tetragonal ordered Ge0.5Sn0.5O (#99) by PET-OMat-S (machine-learned potential) => volume per atom 16 Å3/atom
Zn3SnTe4 (P4/mmm) by PBE (remark: without LO-TO splitting) => highest-frequency Γ mode without LO–TO splitting 137 cm⁻¹
monoclinic LiCoF4 (#14), [100] axis strained by +2%, remaining dimensions unchanged by RPBE (remark: not the ground state) => maximum site-projected spin moment 3.106 μB [measured: unstrained LiCoF4 (P21/c): ordered moment 3.62 μB (for Co, 2 K, neutron powder diffraction)]
tetragonal ordered Ga0.5Al0.5Sb (#115) by WC => volume per atom 29 Å3/atom
rhombohedral ordered LiCl0.8Br0.2 (#166) by PET-OMat-S (machine-learned potential) => volume per atom 18 Å3/atom
fcc Ti by r2SCAN => bulk modulus K 113 GPa [measured: Ti (P63/mmc): bulk modulus 107.7 GPa (293 K)]
monoclinic ordered MoSe0.75S1.25 (#8) by PBE+D3(BJ) => volume per atom 18 Å3/atom
MgPtAgGa (F-43m) by TPSS => volume per atom 16 Å3/atom
trigonal Co5Ni3SiGe3 (#156) by PET-OMat-S (machine-learned potential) => second-order elastic constant C44 41.09 GPa, ν (Hill average) 0.409, polycrystalline P-wave velocity 4.912 km/s, aggregate shear-wave velocity VS 1.929 km/s, elastic-constant Debye temperature TD 288.2 K
Y5AlN6 (P-6m2) by PBEsol => D_calc 4.859 g/cm³, mean nearest-neighbour distance 2.204 Å, lattice constant a 3.933 Å, lattice parameter c 14.18 Å, Y-site bond length averaged over the 4 nearest neighbours 2.287 Å
tetragonal BAlP2 (#115) by SevenNet-l3i5 (machine-learned potential) => volume per atom 15 Å3/atom
orthorhombic HfGeO4 (#65) by SevenNet-0 (machine-learned potential) => formation energy from the elements -2.6 eV/atom
cubic Ge3N4 (#220) by MACE-MPA-0+D3(BJ) (machine-learned potential) => E − E(P63/m) 61.87 meV/atom
tetragonal AgCuAl2S4 (#82) by PET-MAD-S 1.6 (machine-learned potential) => lowest zone-center optical phonon frequency (negative if imaginary) 53.28 cm⁻¹
orthorhombic BaFeBO4 (#66) by PBE+U => volume per atom 17 Å3/atom
orthorhombic HfTaSi4 (#22) by PET-OMat-S (machine-learned potential) => volume per atom 15 Å3/atom
trigonal Ga3PBiSb (#156) by PET-OMAD-S (machine-learned potential) => second-order elastic constant C44 21.83 GPa, ν (Hill average) 0.295, polycrystalline P-wave velocity 3.741 km/s, aggregate shear-wave velocity VS 2.016 km/s, elastic-constant Debye temperature TD 224.8 K
anatase-type ZrO2 by SevenNet-0+D3(BJ) (machine-learned potential) => lowest zone-center optical phonon frequency (negative if imaginary) 130.8 cm⁻¹
orthorhombic YScAlN3 (#44) by BLYP => volume per atom 12 Å3/atom
tetragonal Ga2AlAs3 (#115), ε_biax = +4.5% in the (110) plane by PBEsol => lattice strain Δd/d0 of the (110) planes -4.526 %
hcp Ag (#194) by PBEsol => electronic density of states near the Fermi level (within about 0.2 eV) 0.294 states/eV per atom, average band velocity magnitude at EF 13.07 10⁵ m/s
trigonal ordered ScTe0.5Se0.5 (#156) by rVV10 (remark: doubtful: the average over energy may be far from the value at the Fermi level itself, and can even change the other way) => electronic density of states near the Fermi level (within about 0.4 eV) 0.603 states/eV per atom
monoclinic ordered InP0.75As0.25 (#8) by PBEsol => volume per atom 26 Å3/atom
L12 AuCu3 by PBE => lattice constant a 3.795 Å, D_calc 11.77 g/cm³, mean nearest-neighbour distance 2.684 Å [measured: a = 3.743 Å (L1_2, 293 K)]
Fe3Co2Ni (Cmmm), +1.5% biaxial strain in the (010) plane, other dimensions held by MACE-MPA-0 (machine-learned potential) => energy relative to the unstrained structure 7.286 meV/atom, average in-plane stress (tensile positive) 6.454 GPa
ScYN2 (P4/mmm) by PBEsol => lowest zone-center optical phonon frequency (negative if imaginary) -147.4 cm⁻¹
trigonal CrTiMoN3 (#156), lattice fixed to that of CrTiZrN3 by LDA => electronic density of states near the Fermi level (within about 0.2 eV) 0.515 states/eV per atom, spin polarization near the Fermi level -7.83 %, maximum site-projected spin moment 2.566 μB
cubic Sc2ZnO4 (#227) by MACE-MPA-0 (machine-learned potential) => formation energy from the elements -3.1 eV/atom
tetragonal NaFeAs (#129), [001] axis strained by +2%, remaining dimensions unchanged by PET-OMat-S (machine-learned potential) => energy relative to the unstrained structure 0.954 meV/atom, uniaxial normal stress (compression negative) 0.797 GPa
trigonal TiMo2NbS8 (#156), +2% (0001) biaxial strain, out-of-plane dimension fixed by LDA => electronic density of states near the Fermi level (within about 0.4 eV) 0.340 states/eV per atom
Sn3SiO8 (R-3), +3% uniaxial strain along [11-20] by PBE => calculated energy gap 0.8 eV
NbFeSb (F-43m) by HSE06 => calculated Eg^dir 2.003 eV